Hf1 O4 Sn1 (No. 31)
functional: DFT-r2SCAN
average volume per atom: 10.2 Å³/atom

La1 Lu1 O6 Y2 (No. 6), -0.5% uniaxial strain parallel to [100]
functional: r²SCAN+rVV10+SOC
average volume per atom: 13.9 Å³/atom

Pb3 S1 Te3 Zn1 (No. 160)
functional: mBEEF
heat of formation: -0.35 eV/atom

Cs2 Si1 Te4 Zn1 (No. 121)
functional: HLE17
effective mass of electrons: 0.58 m0

ordered Hg0.25Mg0.75Se0.75Te0.25 (No. 156), biaxially strained by +2.4% in the (11-20) plane, cell otherwise fixed
functional: B3LYP+SOC
theoretical minimum vertical band gap: 1.042 eV
E_strain: 9.544 meV per atom
average in-plane stress (tensile positive): 2.066 GPa

Pd (Fm-3m), +0.8% biaxial strain in the (110) plane
functional: PET-OMat-S (machine-learned potential)
average volume per atom: 15.4 Å³/atom
experiment: unstrained Pd (Fm-3m): volume 14.75 Å³/atom (diffraction)

Mo2 Si3 Ta1 (No. 38)
functional: DFT-HSE06
heat of formation: -0.20 eV/atom

Se1 Zr1 (No. 129)
functional: DFT-PBEsol
remark: without LO-TO splitting
top zone-centre optical mode: 219 cm^-1

ordered Al0.25In0.75P0.75Sb0.25 (No. 6), -1.2% uniaxial strain parallel to [100]
functional: r²SCAN+SOC
E_strain: 0.705 meV per atom
uniaxial stress σ (positive in tension): -0.704 GPa

Fe4 Pd1 Ti1 (No. 216), constrained to the ZrFe4Pd lattice
functional: MACE-MPA-0 (machine-learned potential)
lowest optical phonon frequency at Γ (imaginary shown as negative): 125.6 cm^-1

Pb2TeBr2 (R-3m)
functional: optB88-vdW
K_0: 23 GPa

Cs4K3RbTe4 (P-43m)
functional: MACE-MPA-0 (machine-learned potential)
arithmetic mean of the Voigt and Reuss shear moduli: 3.22 GPa
VRH Young's modulus: 8.87 GPa
Γ-point frequency of the computational cell's topmost phonon branch: 83.64 cm^-1
excess enthalpy over a mechanical mixture of F-43m CsRbTe and F-43m CsKTe: 0.068 meV per atom
ν_VRH: 0.377
speed of sound (longitudinal, polycrystalline): 2.254 km s⁻¹

Ba1 Cd1 O1 Po1 (No. 186), +0.75% (10-10) biaxial strain
functional: DFT-r2SCAN
remark: doubtful
average electronic part of the relative permittivity: 6.431
long-wavelength index of refraction (isotropic average): 2.536

digallium pentatelluride (No. 87), +2.25% uniaxial strain parallel to [100]
functional: DFT-HSE06
theoretical energy band gap: 1.67 eV
experiment: Ga2Te5 (I4/m): smallest direct gap 1.36 eV (film, optical absorption corrected for scattering)

Bi3 F4 S4 Sb1 (No. 6)
functional: HSE06+D3(BJ)
heat of formation: -1.34 eV/atom

Rb2NaAsBr2Cl4 (I4/mmm), on the lattice of Cs2NaAsBr2Cl4
functional: DFT-PBEsol
lowest optical phonon frequency at Γ (imaginary shown as negative): -45.13 cm^-1
average electronic part of the relative permittivity: 3.385
long-wavelength index of refraction (isotropic average): 1.840
refractive index difference n_e − n_o: 0.089

Hf1 Ni1 Ti1 W3 (No. 160)
functional: WC
remark: doubtful: it includes the strain energy of another functional's geometry
excess enthalpy over a mechanical mixture of F-43m HfTiNi4 and F-43m HfTiW4: 115.9 meV per atom

davemaoite (calcium metasilicate) (No. 221)
functional: r²SCAN+D3(BJ)
average volume per atom: 9.0 Å³/atom
experiment: CaSiO3 (P-1): volume 13.23 Å³/atom (diffraction)

Sr2La2Ag2Se3S3 (Cm)
functional: DFT-PBEsol
speed of sound (longitudinal, polycrystalline): 3.865 km s⁻¹
isotropic aggregate V_S: 2.065 km s⁻¹
Debye temperature from elastic wave velocities: 233.5 K

ordered InAs0.6Sb0.4 (No. 44)
functional: BEEF-vdW
average volume per atom: 33.0 Å³/atom

Sc2Rh4ZnGa (P4/mmm)
functional: r²SCAN+rVV10
remark: doubtful: it includes the strain energy of another functional's geometry
heat of formation: -0.94 eV/atom

N2 Zn1 (No. 12)
functional: DFT-HSE06
theoretical energy band gap: 0.00 eV

AgIn4AlSe8 (P-42m)
functional: r²SCAN+SOC
effective mass of electrons: 0.16 m0

Al1 Au2 Mg1 (No. 123)
functional: MACE-MPA-0 (machine-learned potential)
K_0: 96 GPa